{"formula": "K2CdSnI6", "sg": "R3", "xc": "GW (G₀W₀@r²SCAN)", "calculated energy gap [eV]": 2.42}
{"formula": "HfO2", "sg": "Pmn21", "xc": "PET-OMAD-S+D3(BJ) (machine-learned potential)", "V/N [Å³ per atom]": 10.8, "expt.": "HfO2 (P21/c): volume = 11.53 Å³/atom (diffraction)"}
{"formula": "ZrV2Ti3Ge2Si", "sg": "Amm2", "xc": "r2SCAN", "calculated energy gap [eV]": 0.00}
{"formula": "Ca3Mg2Li2P4", "sg": "P-3m1", "xc": "PBEsol", "C13 [GPa]": 28.78, "C33 [GPa]": 85.28, "C44 [GPa]": 47.44, "median photon energy of the optical transitions [eV]": 3.878, "Hill-averaged Poisson ratio": 0.192, "isotropic aggregate VP [km/s]": 7.009}
{"formula": "cubic double perovskite strontium aluminum tantalate", "xc": "PBEsol", "formation energy [eV atom⁻¹]": -3.15}
{"formula": "tetragonal BaCu2O2 (barium copper oxide)", "sg": "I4_1/amd, no. 141", "xc": "r2SCAN", "formation energy [eV atom⁻¹]": -1.52}
{"formula": "gray arsenic", "case": "+1.5% uniaxial strain along [11-20]", "xc": "r²SCAN+rVV10", "V/N [Å³ per atom]": 21.9, "expt.": "unstrained As (R-3m): volume = 21.33 Å³/atom (78 K, diffraction)"}
{"formula": "Sb2B2P3As", "sg": "P3m1", "xc": "PBEsol", "remark": "without LO-TO splitting", "maximum zone-center phonon frequency (no LO-TO splitting) [cm⁻¹]": 816}
{"formula": "AlPGeS", "sg": "P3m1", "xc": "PET-OMAD-S+D3(BJ) (machine-learned potential)", "frequency of the lowest Γ-point optical mode (negative values denote imaginary frequencies) [cm⁻¹]": 72.15}
{"formula": "trigonal Pt2NiAgAl6 intermetallic", "sg": "P3m1, no. 156", "xc": "optB88-vdW", "remark": "doubtful: it includes the strain energy of another functional's geometry", "formation energy [eV atom⁻¹]": -0.67}
{"formula": "orthorhombic dicobalt germanide", "sg": "Pnma, no. 62", "case": "-0.8% uniaxial strain along [010]", "xc": "PET-OMat-S (machine-learned potential)", "V/N [Å³ per atom]": 11.6}
{"formula": "Ge7Si4C3", "sg": "R3m", "xc": "vdW-DF-cx", "average DOS within approximately ±0.4 eV of the Fermi level [states/eV per atom]": 0.094}
{"formula": "tetragonal MgSc2SnO (magnesium scandium tin oxide)", "sg": "P4/mmm, no. 123", "xc": "MACE-MPA-0 (machine-learned potential)", "Voigt–Reuss–Hill shear modulus [GPa]": 25.72, "Young's modulus (Voigt–Reuss–Hill average) [GPa]": 68.89, "C11 [GPa]": 156.7, "C12 [GPa]": 74.38, "C13 [GPa]": 36.46, "C33 [GPa]": 83.17}
{"formula": "monoclinic arsenic monosulfide", "sg": "C2/c, no. 15", "case": "at 4.5 GPa", "xc": "evGW0@r²SCAN", "calculated energy gap [eV]": 1.55, "expt.": "AsS (realgar, P21/c) at ambient pressure: band gap = 2.5 eV"}
{"formula": "rhombohedral Al2In2N3Sb", "sg": "R3m, no. 160", "xc": "OFR2", "calculated energy gap [eV]": 0.00}
{"formula": "cubic tungsten(VI) oxide", "case": "+3% shear strain between [110] and [001]", "xc": "LDA", "calculated energy gap [eV]": 0.55, "expt.": "unstrained WO3 (phase not stated): band gap = 2.7 eV (indirect, approximate)"}
{"formula": "monoclinic NiPd5In4 intermetallic", "sg": "C2/m, no. 12", "xc": "r2SCAN", "bulk modulus B0 [GPa]": 113}
{"formula": "monoclinic C5RuSe5", "sg": "C2/c, no. 15", "case": "at 8 GPa", "xc": "M08-SO", "calculated direct band gap [eV]": 3.285}
{"formula": "monoclinic Zr3Hf5Si8 (zirconium hafnium silicide)", "sg": "Pm, no. 6", "case": "on the lattice of Zr3Ti5Si8", "xc": "mBEEF", "average DOS within approximately ±0.4 eV of the Fermi level [states/eV per atom]": 0.241}
{"formula": "CsCl-type PdMn", "case": "+2.4% biaxial strain in the (001) plane", "xc": "LDA", "remark": "not the ground state", "net magnetic moment μ [μB per atom]": 2.17}
{"formula": "C30H20", "sg": "P-1", "case": "at 1 GPa", "xc": "LDA", "remark": "doubtful: the cell isn't fully relaxed", "V/N [Å³ per atom]": 8.5}
{"formula": "tetragonal Fe2NiB (iron nickel boride)", "sg": "I-4, no. 82", "case": "+4.5% uniaxial strain along [100]", "xc": "PBEsol", "average DOS within approximately ±0.4 eV of the Fermi level [states/eV per atom]": 0.912, "spin polarization near EF [%]": -19.22, "largest single-site spin moment (m_max) [μ_B]": 1.929, "total energy per atom referenced to zero strain [meV/atom]": 5.933, "σ_uniaxial (tensile > 0) [GPa]": 5.341}
{"formula": "tetragonal Ba2Ca2SbBiS", "sg": "I4mm, no. 107", "xc": "HSE03", "calculated direct band gap [eV]": 0.914}
{"formula": "orthorhombic BiCd2PO6", "sg": "Cmc2_1, no. 36", "xc": "HSE06", "calculated direct band gap [eV]": 3.995}
{"formula": "rhombohedral Y5Lu3Sb8 (yttrium lutetium antimonide)", "sg": "R-3m, no. 166", "xc": "r2SCAN", "V/N [Å³ per atom]": 29.3}
{"formula": "trigonal CaYZn2Ga2 intermetallic", "sg": "P-3m1, no. 164", "xc": "r2SCAN", "calculated energy gap [eV]": 0.00}
{"formula": "orthorhombic indium tellurate", "sg": "Cmce, no. 64", "xc": "PBEsol", "theoretical density [g/cm3]": 6.870, "mean distance to the closest neighbouring atom [angstrom]": 2.003, "unit-cell parameter a [angstrom]": 5.411, "b-axis length [angstrom]": 15.68, "c [angstrom]": 5.166, "average distance from the In site to its 5 nearest neighbors [angstrom]": 2.141}
{"formula": "tetragonal Zn2Mg2SSe3", "sg": "P-42_1m, no. 113", "xc": "PBEsol", "photon energy at which the absorption coefficient reaches 10 μm⁻¹ [eV]": 3.279, "reflectance at 589 nm [%]": 22.86, "refractive index at 589 nm": 2.829, "absorption index k at 589 nm": 0.085, "refractive index at 193 nm": 2.160, "absorption index k at 193 nm": 1.887}
{"formula": "hexagonal americium triiodide", "sg": "P6_3/m, no. 176", "xc": "r2SCAN", "remark": "doubtful", "frequency of the lowest Γ-point optical mode (negative values denote imaginary frequencies) [cm⁻¹]": 28.37}
{"formula": "trigonal NbSn3S3Se5", "sg": "P3m1, no. 156", "xc": "v2-sregTM", "average DOS within approximately ±0.4 eV of the Fermi level [states/eV per atom]": 0.218}
{"formula": "monoclinic C4H21NO6", "sg": "P2_1/m, no. 11", "case": "at 2 GPa", "xc": "r²SCAN+D3(BJ)", "frequency of the lowest Γ-point optical mode (negative values denote imaginary frequencies) [cm⁻¹]": 38.89}
{"formula": "monoclinic BaSrPb2S4 (barium strontium lead sulfide)", "sg": "P2/m, no. 10", "case": "on the lattice of BaSrPb2Se4", "xc": "RS-DDH", "calculated energy gap [eV]": 2.52}